First-principles data

Within DFT (PBE), Rb5AgSe3 in P-62m is found to have a formation energy of -0.8 eV/atom.
hexagonal HfMo₂N₃ in #187 was studied in r2SCAN meta-GGA, where its formation energy equals -0.8 eV/atom.
Within PET-OMat-S (machine-learned potential), hexagonal CrFeNi₂P₂ in #189 is found to have a formation energy of -0.5 eV/atom.
Within MACE-MPA-0 (machine-learned potential), orthorhombic SbBN₂ in #38 (remark: doubtful: it includes the strain energy of another functional's geometry) is found to have a formation energy of 0.2 eV/atom.
Within SevenNet-l3i5 (machine-learned potential), monoclinic Mg₂SiGeO₆ in #8 is found to have a formation energy of -2.4 eV/atom.
Within DFT (PBE), tetragonal TiNbCN in #123 is found to have a formation energy of -1.1 eV/atom.
Within SevenNet-l3i5 (machine-learned potential), monoclinic HfSi₃O₈ in #10 is found to have a formation energy of -2.7 eV/atom.
Experiment gives SrTiO3 (Pm-3m) a formation enthalpy of -1653 kJ/mol, or -3.427 eV/atom (perovskite, galvanic cell measurements). cubic SrTiO3 in Pm-3m was studied in DFT (PBE) (remark: doubtful: it includes the strain energy of another functional's geometry), where its formation energy equals -3.1 eV/atom.
Experimentally, GaP (zincblende, F-43m) has a formation enthalpy of -102.5 kJ/mol (300 K). Within rev-vdW-DF2, hexagonal GaP (gallium phosphide) in #187 is found to have a formation energy of 0.0 eV/atom.
Within DFT (PBE), cubic KMo₂S₆ in #227 is found to have a formation energy of -0.4 eV/atom.
Within DFT (PBEsol), a sheet of MgZnCl4 is found to have a formation energy of -1.5 eV/atom.
Within LAK, tetragonal ThSb₂ (thorium diantimonide) in #129 (remark: doubtful: it includes the strain energy of another functional's geometry) is found to have a formation energy of -0.8 eV/atom.
Within DFT (PBEsol), Li2IrO3 in C2/m is found to have a formation energy of -1.1 eV/atom.
SrNbO2Te in P4/mmm was studied in DFT-LDA, where its formation energy equals -2.0 eV/atom.
Within PET-OMat-S (machine-learned potential), cubic AlInGa₆Sb₈ in #216 is found to have a formation energy of -0.1 eV/atom.
CsRbPbBrI5 in Imm2 was studied in PET-OMAD-S (machine-learned potential), where its formation energy equals -1.0 eV/atom.
trigonal Ca₃SnI₈ in #156 was studied in DFT-LDA, where its formation energy equals -1.8 eV/atom.
Experimentally, InTe (I4/mcm) has a formation enthalpy of -71.2 kJ/mol (298.15 K, direct synthesis in a calorimetric bomb). monoclinic InTe (indium monotelluride) in #12 was studied in DFT-LDA, where its formation energy equals -0.3 eV/atom.
Within DFT-LDA, T-lanthanum cuprate in #139 (remark: doubtful: it includes the strain energy of another functional's geometry) is found to have a formation energy of -2.8 eV/atom.
Within SevenNet-l3i5 (machine-learned potential), tetragonal Sn₂CuO₃ in #129 (remark: doubtful: it includes the strain energy of another functional's geometry) is found to have a formation energy of -1.0 eV/atom.
triclinic Cu₃MnFe₂O₆ in #2 was studied in PBE+U, where its formation energy equals -1.3 eV/atom.
Within rSCAN, rhombohedral BaSrTi₂O₆ (BST50) in #160 is found to have a formation energy of -3.5 eV/atom.
Within DFT (PBE), Ta10Ge3Si3 in Fmm2 is found to have a formation energy of -0.5 eV/atom.
orthorhombic MgZn₃S₄ in #31 was studied in DFT (PBEsol), where its formation energy equals -1.0 eV/atom.
HfTa2NbC4 in R3m was studied in MACE-MPA-0 (machine-learned potential), where its formation energy equals -0.7 eV/atom.
When NaCl (phase not stated) is measured, the formation enthalpy is -411 kJ/mol (standard enthalpy). NaCl in P63/mmc (started as wurtzite) was studied in DFT (PBE), where its formation energy equals -1.8 eV/atom.
Within PET-OMat-S (machine-learned potential), rhombohedral Ru₃NiSi₈ in #166 is found to have a formation energy of -0.3 eV/atom.
V2WCrN2 in P4mm was studied in PET-OMat-S (machine-learned potential), where its formation energy equals -0.7 eV/atom.
tetragonal Cd₄S₂TeSe in #99 was studied in r²SCAN+rVV10 (remark: doubtful: it relaxed to a cell whose proportions differ from the given one's by over 8%), where its formation energy equals -0.6 eV/atom.
Within PBE+D3(BJ), trigonal ZrPtSe₄ in #164 is found to have a formation energy of -0.9 eV/atom.
Within DFT (PBEsol), VNb2WC4 in Pmm2 is found to have a formation energy of -0.2 eV/atom.
cubic Ac₂ZnSn in #225 was studied in rSCAN (remark: doubtful: it includes the strain energy of another functional's geometry), where its formation energy equals -0.5 eV/atom.